Computed values

r2SCAN meta-GGA predicts that Ta<sub>2</sub>WCo<sub>5</sub>Ni<sub>4</sub> in Pmm2 has a calculated band gap of 0.00 eV.

CAM-B3LYP gives carbon bisulfide in Cmce (-2.4% biaxial strain in the (001) plane) a calculated band gap of 7.07 eV.

evGW@r²SCAN predicts that KAlSe<sub>2</sub> in I-42d (at 6 GPa) has a calculated band gap of 4.86 eV.

MN12-SX gives Na6CrFeSi2C2O14 in Pm (+0.75% shear strain between [010] and [100]) (remark: not the ground state) a calculated band gap of 4.21 eV.

HSE12s gives Mn<sub>4</sub>Pd<sub>3</sub>Ni in I4/mmm a calculated band gap of 0.00 eV.

ωB97X gives ordered Ga<sub>0.75</sub>Al<sub>0.25</sub>P<sub>0.5</sub>Sb<sub>0.25</sub>As<sub>0.25</sub> in P1 a calculated band gap of 5.24 eV.

HSE06 hybrid DFT gives Pt3Ni4Cu in I4/mmm (at 5 GPa) a calculated band gap of 0.00 eV.

vdW-DF-cx predicts that Hf<sub>2</sub>CBi in P6<sub>3</sub>/mmc has a calculated band gap of 0.00 eV.

r2SCAN meta-GGA predicts that ordered Ba<sub>1.5</sub>Sr<sub>0.5</sub>PbO<sub>4</sub> in Amm2 (on the lattice of Ba3SrSn2O8) has a calculated band gap of 1.81 eV.

HSE06 hybrid DFT gives HoAs<sub>2</sub>O<sub>4</sub>Cl in P4/mmm (remark: doubtful) a calculated band gap of 1.35 eV.

HSE06 hybrid DFT predicts that ordered Cd<sub>0.25</sub>Hg<sub>0.25</sub>Zn<sub>0.5</sub>S in I-42m (+2% uniaxial strain along [001], other dimensions held) has a calculated band gap of 1.95 eV.

PBEsol+DMFT gives FeCu<sub>2</sub>Zn in P4/mmm a calculated band gap of 0.00 eV.

BEEF-vdW predicts that MgCdHg2Te4 in I-4m2 has a calculated band gap of 0.00 eV.

rev-vdW-DF2 gives C<sub>12</sub>H<sub>14</sub>Ru in P2<sub>1</sub>2<sub>1</sub>2<sub>1</sub> (at 1.5 GPa) a calculated band gap of 2.96 eV.

PBEsol+U gives GdCr<sub>2</sub>Ge<sub>2</sub> in I4/mmm (on the lattice of NpCr2Ge2) a calculated band gap of 0.00 eV.

vdW-DF-cx gives HgGeTe in C2/m (at 1.5 GPa) a calculated band gap of 0.00 eV.

SCAN0 predicts that CdSnO3 in R-3 (at 10 GPa) has a calculated band gap of 4.16 eV. Measurements on CdSnO3 (ilmenite, R-3) at ambient pressure find a band gap of 3.07 eV.

DFT-LDA predicts that antimony(III) sulfide in R-3c (at 1.5 GPa) has a calculated band gap of 0.74 eV. When Sb2S3 (orthorhombic layered stibnite, Pnma) at ambient pressure is measured, the band gap is 1.73 eV (single crystal, UV-visible absorption).

OFR2 predicts that WMo<sub>5</sub>N<sub>3</sub> in P3m1 (+1% biaxial strain in the (0001) plane) has a calculated band gap of 0.00 eV.

HSE06 hybrid DFT predicts that double perovskite Sr<sub>2</sub>CrTaO<sub>6</sub> (spins ferromagnetic) has a calculated band gap of 3.65 eV.

OFR2 predicts that LaCrB4 in #65 has a calculated band gap of 0.00 eV.

rev-vdW-DF2 gives Pd<sub>3</sub>SeS<sub>5</sub> in R3 (+2% biaxial strain in the (0001) plane, other dimensions held) a calculated band gap of 0.00 eV.

MS1 gives ordered Hf<sub>2</sub>In<sub>0.5</sub>Ga<sub>0.5</sub>N in P-6m2 a calculated band gap of 0.00 eV.

HSE06 hybrid DFT predicts that beryllium diphosphide in P2<sub>1</sub>/c has a calculated band gap of 1.77 eV.